First-principles data

In experiments on BaCoO2 (P3121), the volume is 16.62 Å³/atom (diffraction). trigonal BaCoO2 (#152) was studied in r2SCAN+U, where its mean atomic volume equals 16.8 A^3/atom.

Within DFT (r2SCAN), triclinic Sr7MnRu8F48 (#1) (remark: the magnetic order is undecided) is found to have a magnetization M of 0.17 μB/atom.

Within DFT (r2SCAN), monoclinic ScZr4N4 (001) (#12) is found to have a surface energy γ of 2.01 J/m².

La2Zn3Ga5 (P-4m2) was studied in DFT (r2SCAN), where its mean atomic volume equals 19.6 A^3/atom.

tetragonal Sc4GeS3 (100) (#139) was studied in RPBE, where its adsorption energy of atomic nitrogen at the GGA-RPBE level equals 0.19 eV.

Within r2SCAN+D4, rhombohedral ZnSb2Te4 (#166) is found to have an exfoliation energy per unit area of 16.4 meV Å⁻².

cubic Ti2MoZn (110) (#225) was studied in the study of adsorption in HSE06 (starting from r2SCAN's structures), where its ΔE_ads(CO) at the HSE06 level equals -2.59 eV.

trigonal InTe2 (#164) was studied in r2SCAN+rVV10, where its ρ_calc equals 6.81 g/cm³, its ΔE vs. competing phases equals 118 meV per atom, its cohesive energy per atom equals 2.79 eV/atom and its density of states at the Fermi level equals 0.54 per eV per atom.

Within DFT (r2SCAN), kesterite CZTS (213) (remark: may be polar) is found to have a surface energy γ of 0.55 J/m².

Within r2SCAN+rVV10, monoclinic dibromodichlorosilane (100) (#14) is found to have a surface energy γ of 0.09 J/m².

tetragonal AgIn2SbTe2 (#119) was studied in r2SCAN, harmonic, where its r2SCAN wavenumber of the lowest Γ-point optical phonon (negative when imaginary) equals 30 cm⁻¹, its highest q = 0 phonon frequency from the analytic part of the r2SCAN dynamical matrix equals 177 cm⁻¹, its lowest r2SCAN phonon frequency at zone-boundary points q = G/2 (negative if imaginary) equals 24 cm⁻¹, its largest imaginary phonon frequency (r2SCAN, given as negative, 0 if none) equals 0 cm⁻¹, its highest phonon frequency calculated with r2SCAN equals 187 cm⁻¹ and its average phonon frequency (r2SCAN) equals 105 cm⁻¹.

Within DFT (r2SCAN), orthorhombic BaLaCuTe3 (001) (#62) is found to have a surface energy γ of 0.42 J/m².

Within DFT (r2SCAN), tetragonal Fe4Ga (#87) is found to have a site magnetic moment (max.) of 2.73 Bohr magnetons, a magnetic polarization J of 1.99 T, an abs(P(EF)) of 48 % and an energy of the lowest non-ferromagnetic order relative to the ferromagnetic state of 176 meV per magnetic atom.

Within r2SCAN, against HSE06's band edges, a F_{i} center in thortveitite-type yttrium disilicate is found to have a depth ΔE of the deepest defect level from the closer of Ec and Ev of 1.60 eV and an acceptor transition level relative to the valence band maximum of 1.60 eV.

CdZn3Te4 (P-4m2) was studied in r2SCAN+rVV10, where its calculated Eg (direct) equals 1.58 eV.

cubic Cu6ZrO8 (331) (#225) was studied in DFT (r2SCAN), where its surface energy γ equals 1.02 J/m².

Al72SbO72N23 (P3m1) was studied in DFT (r2SCAN), where its formation energy per atom equals -2.72 eV/atom.

rhombohedral LaBiO3 (#161) was studied in G0W0 with spin-orbit coupling, where its calculated electronic band gap equals 4.32 eV.

tetragonal germanium ditelluride (103) (#140) was studied in r2SCAN+rVV10 (remark: perhaps lowered by a distortion), where its surface energy γ equals 0.17 J/m².

Within r2SCAN+U, Zr15VO32 (P1) (remark: the magnetic order is undecided) is found to have a site magnetic moment (max.) of 0.77 Bohr magnetons, a magnetic polarization J of 0.02 T and an energy of the lowest non-ferromagnetic order relative to the ferromagnetic state of 0.0 meV per magnetic atom.

Within HSE06 with spin-orbit coupling, cubic Ga16AsN15 (#229) is found to have a calculated electronic band gap of 0.46 eV.

tetragonal YPd4Si2 (211) (#136) was studied in DFT (r2SCAN), where its surface energy γ equals 1.46 J/m².

Within DFT (r2SCAN), monoclinic Hf12Sn3MoO32 (#5) (remark: the magnetic order is undecided) is found to have a site magnetic moment (max.) of 1.07 Bohr magnetons, a magnetic polarization J of 0.04 T and an energy of the lowest non-ferromagnetic order relative to the ferromagnetic state of 0.0 meV per magnetic atom.

The (110) facet of itsiite (Ba2CaSi4B2O14) was studied in DFT (r2SCAN), where its surface energy γ equals 1.20 J/m².

Within DFT (r2SCAN), tetragonal BiGa15Te8Se32 (#82) is found to have a ρ_calc of 5.21 g/cm³, a ΔE vs. competing phases of 19 meV per atom and a cohesive energy per atom of 3.05 eV/atom.

tetragonal nickel niobate (#136) was studied in DFT (r2SCAN), where its magnetization M equals 0.00 μB/atom.

tetragonal Sr2AlO3F (#129) was studied in DFT (r2SCAN), where its K0 equals 118 GPa.

rhombohedral barium arsenate (#166) was studied in hybrid DFT (HSE06), where its calculated Eg (direct) equals 6.49 eV and its calculated Eg^SOC equals 6.27 eV.

Within DFT (PBEsol), rhombohedral Sc5SiTe4 (#166) is found to have a mean atomic volume of 23.6 A^3/atom.

monoclinic SrTiGeO5 (#14) was studied in hybrid DFT (HSE06), where its calculated electronic band gap equals 4.75 eV.

Within r2SCAN+rVV10, orthorhombic Li2CdGeSe4 (#31) is found to have a particle flatness (Wulff model) of 1.43, a weighted surface energy γ̄ (Wulff shape) of 0.429 J/m² and a formation energy of a 5 nm nanoparticle of -0.782 eV/atom.

Within r2SCAN+U, triclinic Ca16LaMo15O48 (#1) is found to have a calculated electronic band gap of 0.86 eV.